Task: estimate the DFT (PBE) result for a sheet of SbNbSe4.
Answer: density of states N(E) averaged over approximately EF ± 0.2 eV 0.204 states/eV per atom

Task: estimate the DFT (PBEsol) result for rhombohedral indium gallium oxide (InGaO3) (R-3) (+1% uniaxial deformation along [1-100]).
Answer: mean transverse normal strain -0.331 %

Q: What does DFT (r2SCAN) give for cubic Ta-Fe-Ni compound Ta6FeNi (Pm-3)?
A: The density of states N(E) averaged over approximately EF ± 0.2 eV is 0.632 states/eV per atom.

Task: estimate the DFT (PBE) result for hexagonal manganese aluminum silicide (Mn3Al9Si) (P6_3/mmc).
Answer: lattice parameter along the a axis 7.476 Å and lattice constant c 7.648 Å
Experiment gives it a = 7.513, c = 7.745 Å.